Simulation summary

Experiment gives bulk Sn3N4 (Fd-3m) a band gap of 1.6 eV (powder, soft X-ray absorption and emission spectroscopy). According to PBE+D3(BJ), the (0001) face of beta-tritin tetranitride (6.9-Å-thick slab) has a calculated Eg (direct) of 0.227 eV.

According to DFT (PBE), the (11-20) face of Ga3P2As (P3m1, trigonal) (7.8-Å-thick slab) has a calculated Eg (direct) of 1.548 eV.

According to RPBE, Al5P3As2 (Imm2, orthorhombic) has a calculated Eg (direct) of 1.385 eV.

At the hybrid DFT (HSE06) level, Sn4SSe7 (Pm, monoclinic) shows a calculated Eg (direct) of 1.205 eV.

When Zn2NCl (Pna21) is measured, the band gap is 3.21 eV. According to r2SCAN+rVV10, Zn2NCl (R3m) has a calculated Eg (direct) of 0.273 eV.

Experimentally, bulk SiO2 (P42/mnm) has an optical gap of 8.75 eV (single crystal, 290 K, optical absorption threshold). At the PBE+D3(BJ) level, the (001) face of alpha-cristobalite silicon(IV) oxide (P4_12_12, tetragonal) (7.0-Å-thick slab) shows a calculated Eg (direct) of 3.663 eV.

According to rev-vdW-DF2, a sheet of HfSSe (P2_1/m, monoclinic) (layer count 2) has a calculated Eg (direct) of 0.894 eV.

According to HSE06@PBE, the (100) face of Al2GaAs3 (I-4m2, tetragonal) (10.0-Å-thick slab) has a calculated Eg (direct) of 1.920 eV.

Experimentally, bulk CdS (cubic, F-43m) has a band gap of 2.41 eV. At the DFT (PBEsol) level, the (110) face of zinc-blende cadmium monosulfide (6.2-Å-thick slab) shows a calculated Eg (direct) of 1.736 eV.

Experiment gives bulk Hf2SSe3 (alloy, P-3m1) a band gap of 1.35 eV (300 K, optical absorption edge). According to DFT (LDA), a sheet of Hf2SSe3 (Pm, monoclinic) (layer count 3) has a calculated Eg (direct) of 0.511 eV.

According to HSE06@PBE, a (100) film of Al2O3 (aluminum(III) oxide) (film thickness ~12 Å) has a calculated Eg (direct) of 6.335 eV.

At the DFT (LDA) level, the (11-20) face of SnSi5 (P3m1, trigonal) (6.0 Å film with H-terminated surfaces) shows a calculated Eg (direct) of 1.414 eV.